monoclinic Na2CaB2O5 (space group C2) was studied in HSE06, where its calculated band-gap energy equals 4.60 eV.
RaZn2P2 (space group P-3m1) was studied in r2SCAN, where its averaged effective mass of the heavier carrier type (electron or hole) equals 0.45 mₑ.
Within r2SCAN, from the Fermi surface, tetragonal Ni2PdAl2 (space group I4/mmm) is found to have a direction-averaged plasma frequency of 5.61 eV.
Within rev-vdW-DF2, Sn2SeS (space group Pmc21) is found to have a mass density of 5.55 g cm⁻³ and an E_compound − E_competing phases of 6 meV atom⁻¹.
Nb6PtCd (space group Pm-3) was studied in r2SCAN, where its heat of formation equals -0.16 eV/atom.
Within HSE06, CuAlTeSe (space group Pmm2) is found to have a calculated minimum direct band gap of 1.33 eV, a mass density of 5.00 g cm⁻³ and an E_compound − E_competing phases of 38 meV atom⁻¹.
Within r2SCAN, cubic CaSiF6 (space group Fm-3m) is found to have a high-frequency dielectric constant of 1.78, a lowest optical phonon frequency at Γ of -34 cm-1 and a highest optical phonon frequency for q → 0 including the nonanalytic term of 836 cm-1.
Within r2SCAN, of the electrons alone, at long wavelengths, Li2SO4 (space group P63/m) is found to have a n_max − n_min of 0.004 and a refractive index n of 1.462. Measurements on Li2SO4 (P21/c) find a size of the birefringence of 0.01 (at 589 nm). Measurements on Li2SO4 (monoclinic) find a refractive index of 1.465 (at 589 nm, anisotropic crystal).
tetragonal CsAuI3 (space group I4/mmm) was studied in r2SCAN, where its average electron effective mass equals 0.28 mₑ.
hexagonal Li5BCH2 (space group P-6m2) was studied in r2SCAN, where its V/N equals 9.9 Å³/atom.
rhombohedral Au4Sn5 (space group R3m) (wavelength: 633, thickness: 10) was studied in PBEsol, where its smallest eigenvalue of the plasma frequency tensor equals 6.16 eV, its second-largest principal plasma energy ħω_p as a fraction of the largest equals 1, its reflectance (633 nm) equals 81 %, its plasmonic quality factor −ε1/ε2 at 633 nm equals 1.29, its CIELAB L* equals 92 and its redness (a*) equals -1.
Within r2SCAN, tetragonal Re8RuAl2Si3 (space group P4/mmm) is found to have a V/N of 13.6 Å³/atom.
Within r2SCAN+rVV10, monoclinic InSn2Cl5 (space group C2/m) is found to have a V/N of 28.6 Å³/atom.
cubic Mo3Re (space group Fm-3m) was studied in anisotropic Eliashberg theory in PBEsol, where its anisotropic Eliashberg Tc equals 13.4 K. When Mo3Re (phase not stated) is measured, the superconducting temperature is 10 K.
rhombohedral ThZnAsN (space group R-3m) was studied in HSE06, where its calculated band-gap energy equals 1.35 eV.
Within r2SCAN, cubic ScZr (space group Pm-3m) (remark: the magnetic order is undecided) is found to have a highest magnetic moment on any atom of 0.37 μ_B, a saturation magnetization of 0.00 T, a spin polarization ratio at the Fermi energy (absolute value) of 0.0 % and an energy advantage of parallel spin alignment over the best alternative arrangement of -2.7 meV per magnetic atom.
Zn2SiO4 (space group I-42d) was studied in HSE06, where its calculated minimum direct band gap equals 4.81 eV. When Zn2SiO4 (willemite, R-3) is measured, the band gap is 5.4 eV.
Within r2SCAN, from the Fermi surface, tetragonal ScIrAl5 (space group P4/mmm) is found to have a direction-averaged plasma frequency of 4.74 eV.
Within r2SCAN+rVV10, Zr3CdC (space group Cmcm) is found to have a width of the energy window where the principal components of Re ε differ in sign of 0.00 eV, a chroma C* of 10, a CIELAB L* of 73, a redness (a*) of 6, a b* component in CIE L*a*b* color space of 8 and a smallest eigenvalue of the plasma frequency tensor of 2.11 eV.
Li2O2 (space group C2/c) was studied in r2SCAN, where its mass density equals 2.22 g cm⁻³ and its energy of cohesion equals 3.68 eV/atom. Experimentally, Li2O2 (hexagonal, P63/mmc) has a density of 2.31 g/cm³ (298 K).
Within r2SCAN, Ca2Mg2WSb2O12 (space group C2/m) (temperature: 300) is found to have a r2SCAN-BTE phonon thermal conductivity at room temperature, maximised over all directions of 8.50 W/(m·K), a lattice thermal conductivity along the least conductive direction at room temperature (r2SCAN) of 3.00 W/(m·K), a ratio of the largest to the smallest principal lattice thermal conductivity at room temperature calculated with r2SCAN of 2.8, a direction-averaged phonon thermal conductivity of the isotopically pure crystal at room temperature from the Boltzmann transport equation with r2SCAN of 6.17 W/(m·K), a r2SCAN average phonon linewidth-to-frequency ratio at room temperature of 1.9 % and a proportion of κL due to wave-like phonon tunnelling at room temperature (Boltzmann equation, r2SCAN) of 7 %.
CsFeAl2 (space group P4/nmm) was studied in PBEsol, where its net spin moment equals 0.00 Bohr magnetons per atom.
orthorhombic KRa2LaO4 (space group Cmmm) was studied in r2SCAN, where its heat of formation equals -2.68 eV/atom.
Within r2SCAN, rock-salt ScS (space group Fm-3m) is found to have an electron-phonon resistivity at 300 K of 33.1 μΩ·cm. Experimentally, it has a resistivity of 20 μΩ cm (300 K).
Within r2SCAN, monoclinic CaY2Te2Br4 (space group C2/m) is found to have a hole effective mass in the heaviest direction of 49.58 mₑ, a valence-band DOS effective mass of 2.15 mₑ, a separation ΔE between the top valence band and the next lower band at the hole band edge of 0.49 eV, a smallest separation ΔE_min to the next band for near-edge hole states of 0.28 eV, an in-plane hole effective mass anisotropy (max/min) of 9.3 and a lightest in-plane hole effective mass of 0.29 mₑ.
Within r2SCAN+rVV10, orthorhombic NaLiTe (space group Pnma) is found to have a net spin moment of 0.00 Bohr magnetons per atom.
Within r2SCAN, tetragonal OsO2Cl (space group P4/mmm) is found to have a net spin moment of 0.00 Bohr magnetons per atom.
trigonal NaSnP (space group P3m1) was studied in HSE06, where its calculated band-gap energy equals 1.15 eV. Experimentally, NaSnP (P63mc) has a band gap of 0.95 eV (powder, diffuse reflectance).
Within PBE, ZrCu2 (space group I4/mmm) (wavelength: 633, thickness: 10) is found to have a smallest eigenvalue of the plasma frequency tensor of 1.85 eV, a lowest plasmon energy of 12.59 eV, a transparency bandwidth above the lowest plasmon energy of 0.00 eV, a reflectance (633 nm) of 57 %, a plasmonic quality factor −ε1/ε2 at 633 nm of 0.20 and a CIELAB L* of 78.
cubic Sr3WO4F4 (space group P-43m) was studied in an optimally tuned hybrid (PBE-based, with a spin-orbit correction), where its calculated band gap indirectness (E_dir − Eg) from the optimally tuned hybrid equals 0.00 eV.
monoclinic ordered BaZr0.5Ti0.5S3 (space group P21/c) was studied in r2SCAN+rVV10, where its heat of formation equals -2.05 eV/atom.
rhombohedral K4BeAs2 (space group R-3m) was studied in r2SCAN+rVV10, where its heat of formation equals -0.55 eV/atom.